Calculated properties

formula & symmetry & system & method & result & observed \\
\hline
CrIn$_{4}$ & Im$\bar{3}$m, #229 & - & r²SCAN & volume 25 Å³ per atom & - \\
Li$_{2}$C$_{6}$H$_{4}$O$_{8}$S$_{2}$·4H$_{2}$O & P$\bar{1}$, #2 & - & r²SCAN+rVV10 & shear modulus 14 GPa; Young's modulus 37 GPa & - \\
NiFeO(PO$_{4}$) & Pnma, #62 & - & HSE06 & mean altermagnetic splitting in HSE06 0.0264 eV & - \\
Ca$_{3}$(BO$_{3}$)P & P6$_{3}$/mmc, #194 & - & diffusion Monte Carlo on cohesion (with LDA's fixed nodes, against r²SCAN) & correction by diffusion Monte Carlo to the cohesive energy -0.16 eV per atom & - \\
Be$_{2}$GeSiP$_{4}$ & I$\bar{4}$, #82 & - & r²SCAN & formation energy -0.4 eV per atom & - \\
BaFeF$_{4}$ & Cmc2$_{1}$, #36 & - & PBEsol+DMFT at 600 K, paramagnetic & largest instantaneous local moment along one axis by DMFT 3.93 μB; paramagnet's largest lasting local moment along one axis by DMFT 3.92 μB; gap of the paramagnet by DMFT 5.4 eV & - \\
Ti$_{3}$O & P$\bar{3}$1c, #163 & - & r²SCAN & density 4.91 g/cm³; energy above competing phases 6 meV/atom; cohesive energy 5.75 eV/atom; states at Fermi level 0.53 per eV per atom & - \\
SrIr$_{2}$ & Fd$\bar{3}$m, #227 & - & r²SCAN & shear modulus 60 GPa; Young's modulus 161 GPa & - \\
Al$_{2}$Si$_{2}$O$_{7}$ & C2/c, #15 & - & G0W0@r²SCAN & calculated least direct gap by G0W0 with spin-orbit coupling 8.88 eV; calculated excess of the least direct gap over the band gap by G0W0 with spin-orbit coupling 0.00 eV & - \\
Sc$_{2}$Fe$_{3}$Ga$_{4}$ & Fmmm, #69 & - & r²SCAN & formation energy -0.4 eV per atom & - \\
Ga2GeSe & I-42d & - & DD-r²SCANH with spin-orbit coupling & excess of the least direct gap over the band gap by DD-r2SCANH 0.00 eV & - \\
K$_{2}$PbIn$_{2}$O$_{6}$ & C2/m, #12 & - & r²SCAN & bulk modulus 76 GPa & - \\
CeCoSi$_{3}$ & I4mm, #107 & - & r²SCAN & volume 16 Å³ per atom & - \\
NdFeSi$_{3}$ & I4mm, #107 & - & r²SCAN+rVV10 & formation energy -0.5 eV per atom & - \\
Ca$_{3}$Ge & Pm$\bar{3}$m, #221 & - & r²SCAN & bulk modulus 33 GPa & - \\
CeNiBi & F$\bar{4}$3m, #216 & - & r²SCAN & calculated band gap 0.0 eV & - \\
Y$_{3}$Al$_{5}$O$_{12}$ garnet & - & - & HSE06 & volume 11 Å³ per atom & volume 10.83 Å³/atom (diffraction) \\
C$_{6}$ON$_{4}$ & P2$_{1}$/c, #14 & - & r²SCAN+D4 & lattice energy 88.9 kJ/mol & - \\
SrAl$_{2}$S$_{4}$ & Fddd, #70 & - & diffusion Monte Carlo on cohesion (with LDA's fixed nodes, against r²SCAN) & correction by diffusion Monte Carlo to the cohesive energy 0.01 eV per atom & - \\
V4Al2CN & P-3m1 & (10-10) surface & r²SCAN & work function 4.2 eV & - \\
Y$_{3}$MnO$_{7}$ & Amm2, #38 & - & HSE06 & calculated least direct gap 0.85 eV & - \\
YNiSn3 & Pbcm & (110) surface, no spin & r²SCAN & surface energy 0.9 J/m² & - \\
MgGaAlTe$_{4}$ & I$\bar{4}$, #82 & - & r²SCAN+rVV10 & shear modulus 17 GPa; Young's modulus 44 GPa & - \\
chalcopyrite LiGaTe$_{2}$ & I$\bar{4}$2d, #122 & - & r²SCAN & density 4.58 g/cm³; energy above competing phases -30 meV/atom; cohesive energy 2.98 eV/atom & - \\